Simulation summary

compound  symmetry  case  theory  remark  result  measured
cubic BiHfKO6Sr  F-43m, no. 216  -  GGA-PBEsol  -  a 8.254 Å; crystal density 7.209 g/cm^3; average nearest-neighbor distance 2.223 Å  -
rhombohedral AsBInSb  R3m, no. 160  at a pressure of 2 GPa  GGA-PBEsol  -  a 3.289 Å; unit-cell edge length c 25.82 Å; crystal density 6.639 g/cm^3; average nearest-neighbor distance 2.275 Å; shortest center-to-vertex distance in the As coordination polyhedron 2.010 Å; longest As bond length in the first coordination shell 2.010 Å  -
monoclinic ordered GeS0.5Se1.5  C2, no. 5  -0.8% [001] uniaxial strain  GGA-PBE  -  a 11.12 Å; lattice parameter b 6.056 Å; unit-cell edge length c 5.905 Å; crystal density 4.024 g/cm^3; average nearest-neighbor distance 2.331 Å; shortest center-to-vertex distance in the Ge coordination polyhedron 2.264 Å  -
stannite-type Cu2S4SnZn  -  +2.25% (110) biaxial strain  GGA-PBEsol  -  a 5.389 Å; unit-cell edge length c 11.01 Å; crystal density 4.569 g/cm^3; average nearest-neighbor distance 2.321 Å; shortest center-to-vertex distance in the Zn coordination polyhedron 2.348 Å; longest Zn bond length in the first coordination shell 2.369 Å  unstrained Cu2S4SnZn (kesterite, I-42m): a = 5.427, c = 10.848 Å (powder, X-ray diffraction), density 4.54 g/cm³ (powder, measured density, not X-ray, direct density measurement)
rhombohedral ordered Ge1.5Si1.5N4  R-3m, no. 166  +2.4% [0001] uniaxial strain  GGA-PBEsol  -  a 5.618 Å; unit-cell edge length c 14.21 Å; crystal density 5.311 g/cm^3; average nearest-neighbor distance 1.894 Å; shortest center-to-vertex distance in the Ge coordination polyhedron 1.875 Å; longest Ge bond length in the first coordination shell 1.977 Å  -
InAlP2  P-4m2  -  GGA-PBE  -  a 4.044 Å; unit-cell edge length c 5.734 Å; crystal density 3.608 g/cm^3; average nearest-neighbor distance 2.443 Å  -
monoclinic B2La4N5  C2/m, no. 12  -1.6% [100] uniaxial strain  GGA-PBEsol  -  a 12.34 Å; lattice parameter b 3.665 Å; unit-cell edge length c 9.053 Å; crystal density 6.752 g/cm^3; average nearest-neighbor distance 1.927 Å; shortest center-to-vertex distance in the La coordination polyhedron 2.443 Å  -
monoclinic Ni3Pt  C2/m, no. 12  nonmagnetic calculation  GGA-PBE  -  a 16.71 Å; lattice parameter b 2.648 Å; unit-cell edge length c 4.408 Å; crystal density 12.66 g/cm^3; average nearest-neighbor distance 2.544 Å  -
rhombohedral InN7Sc3Y3  R3m, no. 160  +1.5% (0001) biaxial strain  GGA-PBEsol  -  a 3.362 Å; unit-cell edge length c 55.67 Å; crystal density 5.616 g/cm^3; average nearest-neighbor distance 2.341 Å; shortest center-to-vertex distance in the In coordination polyhedron 2.353 Å; longest In bond length in the first coordination shell 2.355 Å  -
MgZnO2  P3m1  -  GGA-PBE  -  a 3.298 Å; unit-cell edge length c 5.203 Å; crystal density 4.122 g/cm^3; average nearest-neighbor distance 1.995 Å; shortest center-to-vertex distance in the Zn coordination polyhedron 2.005 Å; longest Zn bond length in the first coordination shell 2.006 Å  -
hexagonal ordered W0.25Mo0.75Se2  P-6m2, no. 187  +0.5% [1-100] uniaxial strain  PBE+D3(BJ)  -  a 3.289 Å; unit-cell edge length c 25.47 Å; crystal density 7.701 g/cm^3; average nearest-neighbor distance 2.528 Å; shortest center-to-vertex distance in the W coordination polyhedron 2.534 Å; longest W bond length in the first coordination shell 2.538 Å  -
orthorhombic ordered Si0.5Ge0.5  Imm2, no. 44  +0.5% (010) biaxial strain  GGA-PBEsol  -  a 3.942 Å; lattice parameter b 3.915 Å; unit-cell edge length c 27.76 Å; crystal density 3.904 g/cm^3; average nearest-neighbor distance 2.396 Å; shortest center-to-vertex distance in the Si coordination polyhedron 2.375 Å  -
Ba2FeO6W double perovskite  Fm-3m, no. 225  -  GGA-PBEsol  -  a 8.076 Å; crystal density 7.696 g/cm^3; average nearest-neighbor distance 2.143 Å; shortest center-to-vertex distance in the O coordination polyhedron 1.946 Å; longest O bond length in the first coordination shell 2.092 Å  a = 8.135 Å (diffraction)
BaHgO2  R-3m  -  GGA-PBEsol  doubtful  a 4.096 Å; unit-cell edge length c 19.21 Å; average nearest-neighbor distance 2.136 Å  a = 4.099, c = 19.355 Å (powder, diffraction)
cubic Ir3Nb  Pm-3m, no. 221  at a pressure of 7.5 GPa  GGA-PBEsol  -  a 3.852 Å; crystal density 19.45 g/cm^3; average nearest-neighbor distance 2.724 Å; average Ir-site bond length (12 nearest neighbors) 2.724 Å  Ir3Nb (L12, Pm-3m) at ambient pressure: density 18.8 g/cm³; Ir3Nb (Pm-3m) at ambient pressure: a = 3.893 Å (diffraction)
orthorhombic Ni2SnTb6  Immm, no. 71  -  GGA-PBE  -  a 9.290 Å; lattice parameter b 9.781 Å; unit-cell edge length c 10.20 Å  -
cubic LaAlO3  Pm-3m  -1% biaxial strain in the (111) plane  GGA-PBEsol  -  a 3.753 Å; crystal density 6.721 g/cm^3; average nearest-neighbor distance 2.029 Å; shortest center-to-vertex distance in the O coordination polyhedron 1.876 Å; longest O bond length in the first coordination shell 1.876 Å; out-of-plane strain normal to (111) 0.494 %  unstrained LaAlO3 (perovskite, Pm-3m): a = 3.78 Å; unstrained LaAlO3 (rhombohedral perovskite, R-3c): density 6.51 g/cm³
rhombohedral AlGaInO6Y  R3, no. 146  +1% (0001) biaxial strain  r²SCAN  -  a 5.326 Å; unit-cell edge length c 13.17 Å; crystal density 6.104 g/cm^3; average nearest-neighbor distance 1.976 Å; shortest center-to-vertex distance in the In coordination polyhedron 2.147 Å; longest In bond length in the first coordination shell 2.291 Å  -
Y6Ni2Cd  Immm  -  GGA-PBE  -  a 9.330 Å; lattice parameter b 9.714 Å; unit-cell edge length c 10.11 Å  -
monoclinic ordered SnS1.25Se0.75  Cm, no. 8  -0.8% [100] uniaxial strain  GGA-PBEsol  -  a 12.66 Å; lattice parameter b 7.572 Å; unit-cell edge length c 7.373 Å; crystal density 4.972 g/cm^3; average nearest-neighbor distance 2.605 Å; shortest center-to-vertex distance in the Sn coordination polyhedron 2.572 Å  -
monoclinic Al3As6Ga2In  Cm, no. 8  -  GGA-PBEsol  -  a 21.13 Å; lattice parameter b 4.069 Å; unit-cell edge length c 7.036 Å; crystal density 4.568 g/cm^3; average nearest-neighbor distance 2.469 Å; ∠(a, c) of the conventional cell 109.4 deg  -
CuO2Sn  -  two-dimensional (2D) nanosheet  GGA-PBE  -  a 3.840 Å; average nearest-neighbor distance 2.029 Å; out-of-plane distance between the outermost atoms 1.545 Å  -
trigonal As2CrMn  P-3m1, no. 164  -  GGA-PBE  -  a 3.668 Å; unit-cell edge length c 5.516 Å; crystal density 6.635 g/cm^3; average nearest-neighbor distance 2.524 Å  -
trigonal ordered Ga0.75Al0.25N  P3m1, no. 156  -2.25% [0001] uniaxial strain  GGA-PBE  -  a 3.209 Å; unit-cell edge length c 10.15 Å; crystal density 5.356 g/cm^3; average nearest-neighbor distance 1.933 Å; shortest center-to-vertex distance in the Ga coordination polyhedron 1.952 Å; longest Ga bond length in the first coordination shell 1.961 Å  -
CuH4CoO4  P-1  -1.6% uniaxial strain along [100]  rVV10  -  a 3.249 Å; lattice parameter b 4.641 Å; unit-cell edge length c 5.532 Å; crystal density 3.836 g/cm^3; average nearest-neighbor distance 1.189 Å; shortest center-to-vertex distance in the Cu coordination polyhedron 1.995 Å  -
tetragonal Al2BiLuO6  P4/mmm, no. 123  at a pressure of 2.5 GPa  GGA-PBE  -  a 5.267 Å; unit-cell edge length c 3.713 Å; crystal density 8.607 g/cm^3; average nearest-neighbor distance 2.010 Å  -
monoclinic O5TaV  P21/m, no. 11  at a pressure of 10 GPa  r²SCAN  -  a 3.831 Å; lattice parameter b 3.664 Å; unit-cell edge length c 12.23 Å; crystal density 6.033 g/cm^3; average nearest-neighbor distance 1.792 Å; shortest center-to-vertex distance in the V coordination polyhedron 1.600 Å  -
hexagonal BrNbP  P-6m2, no. 187  -  PBE+D3(BJ)  -  a 3.360 Å; unit-cell edge length c 24.16 Å; crystal density 5.729 g/cm^3; average nearest-neighbor distance 2.552 Å; shortest center-to-vertex distance in the Nb coordination polyhedron 2.442 Å; longest Nb bond length in the first coordination shell 2.688 Å  -
orthorhombic HfO2  Pbca, no. 61  +0.8% (001) biaxial strain  GGA-PBE  -  a 5.214 Å; lattice parameter b 5.359 Å; unit-cell edge length c 10.13 Å; crystal density 9.880 g/cm^3; average nearest-neighbor distance 2.105 Å; shortest center-to-vertex distance in the Hf coordination polyhedron 2.060 Å  HfO2 (Pbca): a = 5.06, b = 10.017, c = 5.228 Å (diffraction, on the paper's own axes); unstrained HfO2 (phase not stated): density 10.2 g/cm³
monoclinic BiBrCdS2  C2/m, no. 12  -  r²SCAN  -  a 13.08 Å; lattice parameter b 4.031 Å; unit-cell edge length c 9.655 Å; crystal density 6.077 g/cm^3; average nearest-neighbor distance 2.650 Å; ∠(a, c) of the conventional cell 91.54 deg  a = 12.977 Å (293.15 K, X-ray diffraction, on the paper's own axes)
tetragonal Co3Ni3PdZn  P4mm, no. 99  -1% (110) biaxial strain  GGA-PBEsol  -  a 2.540 Å; unit-cell edge length c 13.87 Å; crystal density 9.740 g/cm^3; average nearest-neighbor distance 2.445 Å; shortest center-to-vertex distance in the Co coordination polyhedron 2.399 Å; longest Co bond length in the first coordination shell 2.613 Å  -
tetragonal Cu6InSn  P4/mmm, no. 123  -0.5% (001) biaxial strain  GGA-PBE  -  a 3.850 Å; unit-cell edge length c 7.807 Å; crystal density 8.823 g/cm^3; average nearest-neighbor distance 2.722 Å; shortest center-to-vertex distance in the Sn coordination polyhedron 2.722 Å; longest Sn bond length in the first coordination shell 2.738 Å  -